DFT results

At the DFT-r2SCAN level, PtCdF6 in R-3, no. 148 shows a formation enthalpy of -1.92 eV/atom. According to r2SCAN+U, FeAlO(PO4) in P21/c has a formation enthalpy of -2.62 eV/atom. At the DFT-r2SCAN level, Cr4MnAgSe8 in F-43m, no. 216 shows a formation enthalpy of -0.78 eV/atom. At the DFT-r2SCAN level, Mg3SeS2 in Cc, no. 9 shows a formation enthalpy of -1.58 eV/atom. At the DFT-r2SCAN level, Li4O3H3Br in P2_1/m, no. 11 shows a formation enthalpy of -1.68 eV/atom. According to DFT-r2SCAN, WC-type VN in P-6m2 has a formation enthalpy of -1.35 eV/atom. Experiment gives VN (cubic, Fm-3m) a formation enthalpy of -217.1 kJ/mol (298 K). At the r2SCAN+rVV10 level, SrCs4I6 in R-3c, no. 167 shows a formation enthalpy of -1.85 eV/atom. At the DFT-r2SCAN level, YNi4As2 in P42/mnm shows a formation enthalpy of -0.65 eV/atom. At the DFT-r2SCAN level, RhLiF6 in R-3, no. 148 shows a formation enthalpy of -2.01 eV/atom. At the DFT-r2SCAN level, magnesium carbodiimide in P6_3/mmc, no. 194 shows a formation enthalpy of -0.75 eV/atom. In the lab, MgCN2 (R-3m) shows a formation enthalpy of -61 kcal/mol (298 K). At the r2SCAN+U level, MnPb2TeO6 in Fm-3m, no. 225 shows a formation enthalpy of -1.48 eV/atom. According to DFT-r2SCAN, CaCu3Rh4O12 in Im-3 has a formation enthalpy of -1.13 eV/atom. According to DFT-r2SCAN, barium disulfate in P-1, no. 2 has a formation enthalpy of -1.93 eV/atom. According to r2SCAN+rVV10, Sn2BaIF5 in Pmma, no. 51 has a formation enthalpy of -2.78 eV/atom. At the r2SCAN+rVV10 level, dilead trioxide in R-3, no. 148 shows a formation enthalpy of -1.11 eV/atom. Experimentally, Pb2O3 (P21/c) has a formation enthalpy of -491.7 kJ/mol (298 K). According to DFT-r2SCAN, molybdic oxide in Pna2_1, no. 33 has a formation enthalpy of -2.07 eV/atom. Measurements on MoO3 (orthorhombic MoO3 type, Pnma) find a formation enthalpy of -180.3 kcal/mol (298 K). According to DFT-r2SCAN, monosodium cyanamide in Pbcm, no. 57 has a formation enthalpy of -0.35 eV/atom. At the DFT-r2SCAN level, Sc2C in P-3m1 shows a formation enthalpy of -0.55 eV/atom. At the DFT-r2SCAN level, antifluorite diberyllium carbide shows a formation enthalpy of -0.29 eV/atom. As measured, it has a formation enthalpy of -117 kJ/mol, or -0.404 eV per atom (at 298 K, by solution calorimetry). According to r2SCAN+U, VPbO3 in P4mm, no. 99 has a formation enthalpy of -2.06 eV/atom. According to r2SCAN+rVV10, BiSbS3 in Pnma, no. 62 has a formation enthalpy of -0.36 eV/atom. At the r2SCAN+rVV10 level, La2Sb in I4/mmm, no. 139 shows a formation enthalpy of -1.09 eV/atom. As measured, it has a formation enthalpy of -293.8 kJ/mol (300 K, direct-reaction isoperibol calorimetry). According to DFT-r2SCAN, RuSbO4 in I4_1md, no. 109 has a formation enthalpy of -1.35 eV/atom. At the r2SCAN+rVV10 level, 3R-Nb2CS2 shows a formation enthalpy of -1.05 eV/atom. At the r2SCAN+U level, CoBa2SbO6 in I4/mmm, no. 139 shows a formation enthalpy of -2.26 eV/atom. According to r2SCAN+rVV10, thallium(I) tetrachlorogallate in Pnma, no. 62 has a formation enthalpy of -1.41 eV/atom. At the DFT-r2SCAN level, LaTeF in P6_3/mmc, no. 194 shows a formation enthalpy of -3.06 eV/atom. At the DFT-r2SCAN level, PdMnAs in P-62m, no. 189 shows a formation enthalpy of -0.43 eV/atom. According to r2SCAN+rVV10, Ba4SiP4 in P-43n, no. 218 has a formation enthalpy of -1.21 eV/atom. At the r2SCAN+U level, RuMn2Ba3O9 in R3m, no. 160 shows a formation enthalpy of -2.39 eV/atom. According to DFT-r2SCAN, gray tin (elemental tin) has a formation enthalpy of 0.00 eV/atom. When it is measured, the formation enthalpy is -2.1 kJ/mol, or -0.0218 eV/atom (grey, relative to white Sn). At the r2SCAN+rVV10 level, Ge2TeS2 in Cc, no. 9 shows a formation enthalpy of -0.11 eV/atom.